Computed values

beta-cobalt aluminide | LAK | E$_{form}$: -0.41 eV/atom [observed: formation enthalpy -110 kJ/mol (thermochemical measurement)]
ZrCl$_4$ (zirconium tetrachloride) (P2/c) | r²SCAN | lattice parameter a: 6.504 Å | b lattice parameter: 7.599 Å | length of lattice vector c: 6.285 Å | unit cell parameter beta: 108.49 ° [observed: a = 6.361, b = 7.407, c = 6.256 Å (X-ray diffraction, on the paper's own axes)]
delta′-Al$_3$Li (Pm$\bar{3}$m) | r2SCANh | lattice parameter a: 4.000 Å [observed: a = 4.01 Å (δ' (L12))]
Ni$_3$S$_4$ (trinickel tetrasulfide) (Fd$\bar{3}$m) | PET-OMATPES (a learned potential that was trained on r2SCAN), at its own relaxed structure and not DFT's | cell volume per atom: 14.8 Å³/atom [observed: volume 15.10 Å³/atom (diffraction)]
hexagonal terbium indate (P6$_3$cm), based on the r2SCAN crystal structure | HSE06 (remark: 4f levels left out) | calculated bandgap energy: 3.52 eV
CrC$_6$O$_6$ (chromium hexacarbonyl) (Pnma) | vdW-DF3-opt2 | E$_{form}$: -0.79 eV/atom
pyrite-type platinum diantimonide (Pa$\bar{3}$) | rev-vdW-DF2 | isotropic shear modulus: 57.3 GPa | E$_{iso}$: 146 GPa | ν$_{iso}$: 0.275 | C$_{11}$: 217 GPa | C$_{12}$: 54.1 GPa | C$_{13}$: 54.1 GPa [observed: C11 260 GPa (pyrite, single crystal, 298 K, ultrasonic pulse-echo), C12 68 GPa (pyrite, single crystal, 298 K, ultrasonic pulse-echo)]
tetragonal barium tungstate | vdW-DF3-opt2 | lattice parameter a: 5.624 Å | length of lattice vector c: 12.650 Å [observed: a = 5.614, c = 12.715 Å (tetragonal)]